{"formula": "magnesite (magnesium carbonate)", "case": "-3% strain applied along the [11̄00] axis", "xc": "GLLB-SC", "theoretical bandgap energy [eV]": 8.45}
{"formula": "Sn4GeSi3", "sg": "R3m", "xc": "LDA", "theoretical bandgap energy [eV]": 0.00}
{"formula": "Sr4Br3ClI4", "sg": "P1", "xc": "r2SCAN+rVV10", "theoretical bandgap energy [eV]": 4.57}
{"formula": "La2S3", "sg": "R-3c", "experiment": "La2S3 (phase not stated): band gap = 2.91 eV", "xc": "rMS-RPBEl", "theoretical bandgap energy [eV]": 3.01}
{"formula": "orthorhombic Cu₂InGaSe₂S₂", "sg": "Fmm2, #42", "experiment": "Cu2InGaSe2S2 (alloy, I-42d): band gap = 1.56 eV (nanostructure, 295 K, optical absorption)", "xc": "r2SCAN+rVV10", "theoretical bandgap energy [eV]": 0.40}
{"formula": "orthorhombic K₅H₄F", "sg": "Immm, #71", "xc": "r2SCANh", "theoretical bandgap energy [eV]": 4.70}
{"formula": "rhombohedral SrBiO₃", "sg": "R3, #146", "xc": "DSH", "theoretical bandgap energy [eV]": 4.20}
{"formula": "orthorhombic Al₂STe₂", "sg": "Imm2, #44", "xc": "PBEsol", "theoretical bandgap energy [eV]": 2.13}